HSE06 run on Hf₃GeO₈ (P-43m) finished: volume = 10 Å³ per atom
PBEsol run on HgCd₂ZnS₃Se (Pm) finished: volume = 24 Å³ per atom
optB88-vdW run on rock-salt TlBr (Fm-3m) finished: volume = 37 Å³ per atom; vs observed: TlBr (Pm-3m): volume = 31.52 Å³/atom (diffraction)
PET-OMAD-S (machine-learned potential) run on NaNCO (Cmcm) finished: volume = 14 Å³ per atom